Au2CdGeS3Te (space group #8); MACE-MPA-0 (machine-learned potential); wavenumber of the lowest-lying optical phonon at the Brillouin zone centre (negative if imaginary): 24.02 cm-1
CrPt2 (space group #139); rSCAN; V/N: 15 Å³ per atom
Ta2Sn3Se10 (space group #164); rev-vdW-DF2; V/N: 25 Å³ per atom
Na2InBiI6 (space group #146), (0001) in-plane biaxial strain of -1%; r²SCAN (remark: doubtful); conduction-band effective mass: 0.60 m₀
TiTcNiAl (space group #216); WC; V/N: 13 Å³ per atom
ZnGa2S4 (space group #164), pressure: 8 GPa; r2SCAN+D3(BJ); hole effective mass m_h* harmonically averaged over directions: 0.586 m₀
V3W5 (space group #229); MACE-MPA-0 (machine-learned potential); V/N: 15 Å³ per atom
MgSc3O (space group #65); vdW-DF3-opt2; density of states within about 0.2 eV of the Fermi energy: 0.638 states/eV per atom
Ca4Se3 (space group #166), under biaxial strain of +1.5% in the (11-20) plane, other dimensions fixed; r²SCAN; density of states within about 0.2 eV of the Fermi energy: 0.144 states/eV per atom; strain energy per atom: 3.628 meV atom⁻¹; average of the two in-plane principal stresses (tension taken as positive): 1.381 GPa
Al2SeSCl2 (space group #6), +2.4% uniaxial deformation along [010], cell otherwise fixed; LDA; conduction-band effective mass: 0.37 m₀
C14H4Br6N4 (space group #2); r2SCAN+D3(BJ); G_Hill: 6.77 GPa; aggregate Young's modulus Y (VRH): 17.26 GPa; Poisson's ratio (Voigt–Reuss–Hill average): 0.275
In2Ga2Al3P7 (space group #160); LDA (remark: doubtful: it includes the strain energy of another functional's geometry); ΔH_f: -0.4 eV atom⁻¹
ZrRu5Si4 (space group #123), sheared by +2.25% between the [001] and [100] axes; r²SCAN; average nearest-neighbor distance: 2.509 angstrom; smallest first-neighbour distance of zirconium: 2.850 angstrom; maximum first-shell bond length around zirconium: 3.257 angstrom
GeTe5 (space group #63); rVV10; ΔH_f: 0.2 eV atom⁻¹
Ni3Ag2Cu2 (space group #12); MACE-MPA-0 (machine-learned potential); ΔH_f: 0.1 eV atom⁻¹
MgGeZnSe3 (space group #156), pressure: 1 GPa; HSE; lattice parameter along the a axis: 3.865 angstrom; c-axis length: 9.421 angstrom; density: 5.439 g/cm3; average nearest-neighbor distance: 2.709 angstrom; smallest first-neighbour distance of magnesium: 2.725 angstrom; maximum first-shell bond length around magnesium: 2.728 angstrom
Sc3Co2Ag3 (space group P-62m); HSE; elastic constant C33: 153.2 GPa; elastic constant C44: 37.81 GPa; Poisson's ratio (Voigt–Reuss–Hill average): 0.318; longitudinal sound speed in the polycrystalline material: 4.679 km/s; speed of sound (shear waves, polycrystal): 2.418 km/s; θ_D from elastic constants: 312.3 K
CoNi3Ge2 (space group P4mm); WC; density of states within about 0.2 eV of the Fermi energy: 0.667 states/eV per atom
V2TiReS8 (space group #38); PET-OMat-S (machine-learned potential) (remark: doubtful: it includes the strain energy of another functional's geometry); configurational energy relative to the ordered Pmm2 structure containing 57% unlike pairs: -11.84 meV atom⁻¹
In5Ga3As5Sb3 (space group #160), (0001) in-plane biaxial strain of +2.4%; r²SCAN; V/N: 30 Å³ per atom
FeRh4ZnSn2 (space group #123); MACE-MPA-0 (machine-learned potential) (remark: not the ground state); V/N: 15 Å³ per atom
VCd12 (space group Im-3); GGA-PBEsol; net magnetization: 0.2 μB per atom
CBr3F (space group #62), pressure: 3 GPa; rVV10 (remark: without LO-TO splitting); top zone-centre optical mode: 967 cm-1
Mg3CdN2O (space group P4/mmm); GGA-PBEsol (remark: without LO-TO splitting); top zone-centre optical mode: 626 cm-1
YAlO2S (space group #99), under biaxial strain of -3.6% in the (001) plane, other dimensions fixed; LAK; median photon energy hν for optical transitions: 9.077 eV
Mn2Fe3Tl4 (space group P-3m1), at 12 GPa; r²SCAN; density of states within about 0.2 eV of the Fermi energy: 0.517 states/eV per atom; spin polarization P close to the Fermi level: -40.78 %; maximum spin magnetic moment on a single atom: 3.699 Bohr magnetons
Mo2ZnN (space group #194); r²SCAN; ΔH_f: -0.2 eV atom⁻¹
TiIrCo4 (space group #216), +2.4% uniaxial deformation along [001], cell otherwise fixed; MS-B86bl (remark: doubtful); net magnetization: 1.0 μB per atom
Mn3PtPdNi7 (space group Pmmm), at 1.5 GPa; WC; net magnetization: 1.2 μB per atom
α-CO (space group P213), at 0.5 GPa; HSE06+D3; lattice parameter along the a axis: 5.423 angstrom; density: 1.167 g/cm3; average nearest-neighbor distance: 1.131 angstrom; smallest first-neighbour distance of carbon: 1.131 angstrom; maximum first-shell bond length around carbon: 1.131 angstrom; relative volume change: -9.635 % [measured: CO (P213) at ambient pressure: a = 5.64 Å (X-ray diffraction); CO (solid, P213) at ambient pressure: density = 1.05 g/cm³ (corrected to 0 K)]
Rh5RuAl6 (space group Cmmm); HSE12; density of states within about 0.4 eV of the Fermi energy: 0.097 states/eV per atom
AgBaOH (space group #129); LDA; density of states within about 0.2 eV of the Fermi energy: 0.122 states/eV per atom